Li<sub>2</sub>CoAlS<sub>4</sub> (space group P2/c) | HSE06 hybrid DFT | computed minimum direct band gap 2.40 eV
RbAgBi2Se4 (space group R-3m) | an optimally tuned hybrid with spin-orbit coupling | computed band gap E<sub>g</sub> 0.8 eV
Mg<sub>3</sub>TeO<sub>6</sub> (space group R3) | r2SCAN+rVV10 | volume per atom 10 Å3/atom
Tl<sub>2</sub>MnF<sub>6</sub> (space group P-3m1) | DFT (PBE) | formation energy per atom -2.2 eV/atom
KNbMnH6 (space group C2/c) | r2SCAN meta-GGA | formation energy per atom -0.1 eV/atom
VCoSi (space group Pnma) | r2SCAN meta-GGA | density ρ 6.50 g/cm^3
NaLiGa2Te4 (space group I-4) | r2SCAN+rVV10 | computed band gap E<sub>g</sub> 2.0 eV
Ni<sub>2</sub>O(SO<sub>4</sub>) (space group I4<sub>1</sub>/amd) | PBE+U | largest site-resolved magnetic moment 1.71 μ_B | J<sub>s</sub> 0.00 T | energy advantage of parallel spin alignment over the best alternative arrangement -3 meV per magnetic atom
ThSnI6 (space group P-31c) | r2SCAN meta-GGA | computed minimum direct band gap 2.43 eV
Ga<sub>2</sub>Cr<sub>3</sub>O<sub>8</sub> (space group C2/m) | r2SCAN+U | formation energy per atom -2.2 eV/atom
Cs<sub>2</sub>PbCl<sub>6</sub> (space group Fm-3m) | an optimally tuned hybrid (PBE-based, with a spin-orbit correction) | computed difference between the minimum direct gap and the fundamental gap with the optimally tuned hybrid functional 0.00 eV
BaCu<sub>6</sub>Si<sub>2</sub> (space group P4/mmm) | r2SCAN+rVV10 | volume per atom 16 Å3/atom
CsYCdSe<sub>3</sub> (space group R3m) | r2SCAN meta-GGA | volume per atom 31 Å3/atom [expt.: CsYCdSe3 (Cmcm): volume = 30.91 Å³/atom (153 K, diffraction)]
Th2ReOs3 (space group Amm2) | r2SCAN meta-GGA | modulus of rigidity (G) 39.3 GPa | E 111 GPa
Sr5Al9 (space group R-3m) | r2SCAN meta-GGA | total magnetic moment per atom 0.0 μB/atom
Mn<sub>4</sub>Rh<sub>3</sub>Te<sub>4</sub> (space group I-42m) | r2SCAN+rVV10 | largest site-resolved magnetic moment 4.12 μ_B | J<sub>s</sub> 0.90 T | magnitude of the spin polarization at the Fermi level 84 % | energy advantage of parallel spin alignment over the best alternative arrangement 62.1 meV per magnetic atom